Simulation summary

* HfTaN2 (Amm2), +3% uniaxial strain along [001], other dimensions held: PET-OMat-S (machine-learned potential) energy relative to the unstrained structure 15.81 meV atom⁻¹, σ (uniaxial, tension positive) 14.72 GPa
* fcc Ni, under biaxial strain of +2.4% in the (111) plane, other dimensions fixed: GGA-PBEsol net magnetization 0.64 Bohr magnetons per atom [experimental value: unstrained Ni (Fm-3m): saturation moment per atom 0.6 μB (bulk)]
* intermetallic Co5Mo3 (R32, rhombohedral): GGA-PBEsol theoretical energy gap 0.00 eV
* Zn2GeSiN4 (Pc), -0.5% biaxial strain in the (100) plane: PET-OMat-S (machine-learned potential) cell volume per atom 11.1 Å^3/atom
* TiCrB (titanium chromium boride) (P-62m, hexagonal): PET-OMat-S (machine-learned potential) bulk elastic modulus 203 GPa
* NbTi2Si6 (niobium titanium silicide) (C222, orthorhombic), -1.5% uniaxial strain parallel to [010]: GGA-PBE DOS near EF (about ±0.2 eV) 0.306 states/eV per atom, energy relative to the unstrained structure 3.606 meV atom⁻¹, σ (uniaxial, tension positive) -5.231 GPa
* HfZrO4 (Pc), at 12 GPa: r2SCAN meta-GGA (remark: doubtful) effective mass of electrons 1.88 mₑ
* ZnSnO2 (zinc tin oxide) (P2_1/m, monoclinic): rev-vdW-DF2 density 5.824 g/cm3, average nearest-neighbor distance 2.046 Å, a 4.857 Å, lattice constant b 3.488 Å, cell parameter along the c axis 7.410 Å, cell angle beta (conventional cell) 101.0 °
* La2O3 (lanthanum oxide) (P6/mmm, hexagonal), P321 before optimization: GGA-PBE ΔE relative to Ia-3 233.4 meV atom⁻¹
* CdNiF4 (cadmium nickel fluoride) (P4/mmm, tetragonal): DFT-LDA (remark: not the ground state) net magnetization 0.00 Bohr magnetons per atom
* BaCoHfO4 (barium cobalt hafnium oxide) (I4mm, tetragonal): DFT-LDA DOS near EF (about ±0.2 eV) 0.376 states/eV per atom, degree of spin polarisation around EF -69.24 %, largest local spin magnetic moment μ_spin 1.254 μB
* Ga4AlP5 (Imm2), -1% biaxial strain in the (010) plane: GGA-PBE longest Al bond length in the first coordination shell 2.375 Å, strain perpendicular to the (010) plane 0.548 %
* SnGe (tin germanide) (F-43m, cubic): PBE+D3(BJ) (remark: doubtful) DOS near EF (about ±0.2 eV) 0.046 states/eV per atom
* MgS (magnesium sulfide) (P6_3mc, hexagonal): GGA-PBEsol cell volume per atom 22.5 Å^3/atom [experimental value: MgS (Fm-3m): volume 17.61 Å³/atom (diffraction)]
* alpha-Ti: PBEsol+SOC DOS near EF (about ±0.2 eV) 1.047 states/eV per atom
* Tl2ClI (Amm2, orthorhombic): rev-vdW-DF2 a 5.032 Å, lattice constant b 4.519 Å, cell parameter along the c axis 12.50 Å, density 6.671 g/cm3, average nearest-neighbor distance 3.142 Å